According to r2SCAN+D4, Ag1 K1 O2 (C2/c, No. 15) has a lowest optical phonon at the zone centre (negative if imaginary) of 100.3 cm⁻¹, a mean electronic relative permittivity of 3.808 and a long-wavelength refractive index (mean over directions) of 1.952.

At the MACE-MPA-0 (machine-learned potential) level, β-cristobalite SiO2 (I-42d, No. 122) shows a volume of 15.8 Å³/atom. In experiments on SiO2 (P3221), the volume is 12.58 Å³/atom (298 K, diffraction).

At the HSE06 hybrid DFT level, Au1 Pt5 (P4/mmm, No. 123) shows a formation energy of 0.01 eV/atom.

According to DFT-LDA, LaGa4 (I4/mmm) has a calculated band gap of 0.00 eV.

At the DFT (PBEsol) level, Ba2BN2Br (R-3m) shows a static dielectric constant of 8.9.

According to rVV10, S1 Se5 Ti1 Zr2 (Cm, No. 8) (at 2 GPa) has a density of states within about 0.2 eV of the Fermi level of 0.165 states/eV per atom.

At the DFT (PBEsol) level, Mo2SiC (Imm2) shows a transverse speed of sound in a polycrystal of 4.058 km/s and an elastic Debye temperature of 593.0 K.

According to DFT-LDA, Al5 As1 Sb4 (R3m, No. 160) (uniaxial strain ∥ [1-100]: +3%, transverse dimensions constant) has a calculated band gap of 0.21 eV.